InAsF6 (space group R-3, No. 148) was studied in rSCAN (remark: doubtful: it includes the strain energy of another functional's geometry), where its formation energy from the elements equals -2.26 eV/atom.
Within MVS, Al2H2FBr3 (space group P3m1) is found to have a direction-averaged hole mass mh (harmonic mean) of 1.499 m_e.
Within DD-r2SCANH, boron nitride (space group P-6m2, No. 187) (+3% [1-100] uniaxial strain) is found to have a calculated band gap Eg of 6.47 eV. When unstrained BN (P-6m2) is measured, the optical gap is 6.04 eV (deep-UV cryogenic micro-photoluminescence of the exciton).
Co2Pd2Cu (space group I4mm, No. 107) was studied in PBEsol, where its density of electronic states g(E) within roughly 0.2 eV on either side of the Fermi level equals 0.854 states/eV per atom, its spin polarization P close to the Fermi level equals -53.91 %, its maximum local spin moment equals 1.790 μ_B, its orbital moment m_orb of the most strongly magnetic element equals 0.071 μ_B, its G_VRH equals 78.55 GPa and its Young's modulus (Voigt–Reuss–Hill average) equals 208.9 GPa.
Pt3CuSn6 (space group R-3m, No. 166) was studied in PET-OMat-S (machine-learned potential), where its c44 equals 27.49 GPa, its VRH Poisson's ratio equals 0.371, its isotropic aggregate VP equals 3.436 km s⁻¹, its polycrystalline transverse sound velocity equals 1.555 km s⁻¹ and its elastic Debye temperature θD equals 186.0 K.
Sr3Fe2O4Cl2 (space group I4/mmm, No. 139) was studied in LDA, where its magnetic moment per atom equals 0.60 μB/atom.
RbAlAsH (space group P63mc) was studied in LDA, where its direction-averaged hole mass mh (harmonic mean) equals 0.375 m_e.
Within PBEsol, BiSb3S3Te3 (space group Imm2) is found to have a cell volume per atom of 26.8 A^3/atom.